First-principles data

At the HSE06 level, SrCr2C2 (No. 139) shows a DOS near EF (about ±0.2 eV) of 0.229 states/eV per atom, a near-EF spin polarization of 1.35 % and a maximum site-projected spin moment of 2.275 Bohr magnetons.
According to HSE06, ScCuS2 (No. 166) has a calculated bandgap of 2.40 eV. Experimentally, ScCuS2 (P3m1) has a band gap of 2.05 eV (powder, diffuse reflection spectroscopy).
At the r2SCAN level, SrCdO2 (No. 166) shows a calculated bandgap of 2.29 eV.
At the PET-OMat-S (machine-learned potential) level, Ti2MnB6 (No. 166) shows an incompressibility of 251 GPa.
According to r2SCAN, LaNaOSe (P4/nmm) has a formation energy of -2.55 eV atom⁻¹.
At the B3LYP level, KTlH2F4 (No. 97) shows a lowest q = 0 optical phonon frequency ν_opt (minus sign if imaginary) of 64.34 cm-1.
According to r2SCAN+D3(BJ), Ca2AuO2Br (No. 166) (-3% biaxial strain in the (0001) plane) has a ⟨ε∞⟩ of 4.165, a directionally averaged long-wavelength refractive index of 2.041 and an optical anisotropy Δn (ne − no) of -0.065.
At the PET-MAD-S 1.6 (machine-learned potential) level, In5GaSb6 (No. 156) shows a V/N of 34.0 A^3/atom.
At the PBEsol level, W5Nb3 (P-4m2) shows a second-order elastic constant C44 of 40.40 GPa, a Poisson's ratio (Voigt–Reuss–Hill average) of 0.369, a speed of sound (longitudinal, polycrystalline) of 4.884 km/s, an aggregate shear-wave velocity VS of 2.227 km/s and a Debye temperature from elastic constants of 292.7 K.
According to PBEsol, In2GaN3 (No. 164) (-0.75% uniaxial strain along [0001]) (remark: without LO-TO splitting) has a highest Γ-point phonon frequency of 561 cm-1.
At the PET-OMat-S (machine-learned potential) level, Mg3Cd2ZnTe6 (No. 115) (remark: without LO-TO splitting) shows a highest Γ-point phonon frequency of 276 cm-1.
At the PBEsol level, Y2Co2CSi2 (No. 12) (at 1.5 GPa) shows a V/N of 14.7 A^3/atom.
According to Stillinger-Weber (force field), CdHg5S4Te2 (No. 156) (+3% uniaxial strain along [11-20]) (remark: without LO-TO splitting) has a highest Γ-point phonon frequency of 354 cm-1.
At the MACE-MPA-0 (machine-learned potential) level, Sc3Pt2Zn (No. 123) shows an incompressibility of 106 GPa.
According to PBEsol, ordered Cs0.5Na0.5MgSb0.25As0.75 (No. 107) (-1.2% biaxial strain in the (001) plane) (remark: doubtful) has a static dielectric constant of 13.2.
According to r2SCAN, In2GaPAs2 (No. 44) has a formation energy of -0.40 eV atom⁻¹.
According to SOGGA, Hf2SnS5Te (P1) (remark: doubtful: it includes the strain energy of another functional's geometry) has a formation energy of -1.03 eV atom⁻¹.
According to LDA, Ti4Al3 (No. 139) has a DOS near EF (about ±0.2 eV) of 1.058 states/eV per atom.
According to PBEsol, CaCdZn3Se5 (No. 44) has a lowest q = 0 optical phonon frequency ν_opt (minus sign if imaginary) of 19.83 cm-1.
According to MACE-MPA-0 (machine-learned potential), LiAg3O2 (No. 224) (remark: doubtful: the cell and its end members may not have kept one structure) has a ΔE_mix vs. Fm-3m Li2O and Fm-3m Ag2O of 111.1 meV per atom.
According to PBEsol, AlRhF6 (No. 148) has a ⟨ε∞⟩ of 2.956, a directionally averaged long-wavelength refractive index of 1.719 and an optical anisotropy Δn (ne − no) of 0.065.
At the PBEsol level, Sc3PdNi2 (No. 123) shows a product of resistivity and electron mean free path in the ab plane of 7.748 10⁻¹⁶ Ω m², a ρ0 × λ (∥ c) of 8.372 10⁻¹⁶ Ω m², a Poisson's ratio (Voigt–Reuss–Hill average) of 0.338, a speed of sound (longitudinal, polycrystalline) of 5.379 km/s, an aggregate shear-wave velocity VS of 2.662 km/s and a Debye temperature from elastic constants of 353.4 K.
At the r2SCAN level, ordered HfTa0.5Nb0.5C2 (No. 10) shows a V/N of 11.8 A^3/atom.
According to PBEsol, Ta3Nb4 (No. 139) has an incompressibility of 193 GPa.
According to r2SCAN, SrIn2 (No. 141) has a calculated bandgap of 0.00 eV.
At the MACE-MPA-0 (machine-learned potential) level, Mg4ZnCdSe6 (C2/m) shows a lowest q = 0 optical phonon frequency ν_opt (minus sign if imaginary) of 43.04 cm-1.
At the PBEsol level, SiC2P4 (No. 224) shows a formation energy of 1.57 eV atom⁻¹.
According to evGW@r2SCAN, K5AuI4 (No. 12) has a calculated minimum vertical band gap of 6.290 eV.
According to DD-PBE0+SOC, YWN3 (No. 161) (-3% uniaxial strain along [11-20], other dimensions held) has a calculated minimum vertical band gap of 2.011 eV.
At the PBEsol+SOC level, BaAuCuZn (R3m) (remark: doubtful: it includes the strain energy of another functional's geometry) shows a formation energy of -0.33 eV atom⁻¹.
At the mBJ level, BeS (No. 225) shows a calculated bandgap of 1.73 eV. In experiments on BeS (F-43m), the band gap is 5.5 eV.
According to r2SCAN+D3(BJ), Cu2HOCl (No. 99) (remark: without LO-TO splitting) has a highest Γ-point phonon frequency of 3701 cm-1.